First-principles data

DFT (r2SCAN) gives RbHS in Cmcm (-2% biaxial strain in the (001) plane) a longest S–neighbour distance in the first coordination sphere of 1.347 Å and a strain perpendicular to the (001) plane of 1.399 %.
hybrid DFT (HSE06) predicts that CuAl7 in Fm-3m has a mean density of states in a window of roughly ±0.2 eV centred on E_F of 0.287 states/eV per atom.
MS2 gives SrHfP2 in R-3m a mean density of states in a window of roughly ±0.2 eV centred on E_F of 0.115 states/eV per atom.
hybrid DFT (HSE06) gives PbTaO3 in Pm-3m a calculated VBM–CBM gap of 0.00 eV.
r2SCAN+SOC gives PtSi2 in Cmce (lattice fixed to that of NiSi2) a calculated VBM–CBM gap of 0.00 eV.
PET-MAD-S 1.6 (machine-learned potential) predicts that Pb3Sn2Se4Te in R3m (+6.75% shear, axes [0001] and [1-100]) has an elastic strain energy of 14.79 meV per atom and a τ of 2.343 GPa.
Experimentally, unstrained HfO2 (monoclinic, P21/c) has a smallest direct gap of 5.61 eV (powder, 300 K, diffuse reflectance). evGW0@r2SCAN predicts that HfO2 in Pca21 (-4.5% uniaxial strain along [001]) has a calculated lowest direct band-gap energy E_dir of 6.348 eV.
In experiments on Cs2TeI6 (Fm-3m), the band gap is 1.5 eV (powder, 300 K, UV-vis absorption). HSE06@PBE predicts that vacancy-ordered double perovskite Cs2TeI6 has a calculated VBM–CBM gap of 1.95 eV.